Calculated properties

Task: estimate the r2SCAN+rVV10 result for Mg$_{2}$SrP$_{2}$O$_{8}$ (space group No. 147).
Answer: mean atomic volume 14.2 Å³/atom

Q: What does optPBE-vdW give for the neutral tungsten vacancy in Al$_{2}$WTi$_{4}$C$_{3}$ (space group No. 160) (40 atoms per supercell, pure elements as reference) (remark: doubtful: it includes the strain energy of another functional's geometry)?
A: The E$_{form}$ is 2.57 eV.

Task: estimate the hybrid DFT (HSE06) result for the (010) surface of Sr2AuCu (space group P21/m) (6.7 Å film).
Answer: WF 2.78 eV

Q: What does DFT-PBEsol give for substitutional mercury on the gallium site in GaNi$_{9}$V$_{2}$ (space group No. 123) (1 in every 4 substituted)?
A: The DOS within ~0.4 eV of E$_{F}$ is 1.027 states/eV per atom and the largest single-site spin moment (m$_{max}$) is 0.000 μB.

Task: estimate the DFT (r2SCAN) result for the (001) surface of Ca3In3Sn2 (space group Cmcm) (16.3 Å film).
Answer: WF 3.94 eV

Task: estimate the vdW-DF2 result for the (010) surface of MoWTa$_{3}$ (space group No. 12) (4.5 Å thick film).
Answer: WF 4.79 eV

In the lab, Ca2Pb (Pnma) shows a = 8.072, b = 5.1, c = 9.647 Å (cell quoted from ICSD entry 58920, on the paper's own axes).
Task: estimate the DFT-PBEsol result for Ca2Pb (space group Pnma).
Answer: cell parameter a 7.353 Å, unit-cell edge length b 5.263 Å, lattice constant c 9.528 Å, density 5.177 g/cm^3, average nearest-neighbor distance 3.211 Å and minimum interatomic distance 3.144 Å

Q: What does DFT (r2SCAN) give for a sheet of MgSnO2 (space group Pmm2) (1 layer) (remark: doubtful: it includes the strain energy of another functional's geometry)?
A: The formation energy per atom is -1.96 eV per atom.